| compound | symmetry | case | theory | remark | V/N [A^3/atom] | lab value |
|---|---|---|---|---|---|---|
| Rb₂K₂BeP₂ | R3̄m | - | r2SCAN meta-GGA | - | 34.3 | - |
| Sr₂MnO₂Cl₂ | I4/mmm | +0.8% uniaxial strain along [001] | HSE06 hybrid DFT | - | 18.9 | - |
| Al₂GeSe | I4̄2d | +2% biaxial strain in the (001) plane | DFT (PBEsol) | - | 24.1 | - |
| Rb₃Sc₃Te₄Se₂ | C2/m | - | r²SCAN+D3(BJ)-ATM | - | 31.5 | - |
| LaCoC₂ | Amm2 | - | DFT (PBEsol) | - | 13.2 | - |
| TaVCo₂Sb₂ | P4̄m2 | - | MACE-MPA-0 (machine-learned potential) | - | 17.0 | - |
| CdGeBr₆ | R3̄ | - | HSE06 hybrid DFT | - | 28.7 | - |
| MgLuPt₂Al₂ | P3̄m1 | - | mBEEF | - | 17.1 | - |
| IrIn6 | P4/mmm | - | PET-OMAD-S (machine-learned potential) | - | 23.5 | - |
| FeIr4 | I4/m | - | SOGGA | not the ground state | 13.4 | - |
| YScNb₂Ge₂ | P4mm | - | optB86b-vdW | - | 19.8 | - |
| L12 CrPt₃ | - | +2.25% biaxial strain in the (110) plane | HSE06 hybrid DFT | - | 15.2 | unstrained CrPt3 (Pm-3m): volume = 14.52 Å³/atom (diffraction) |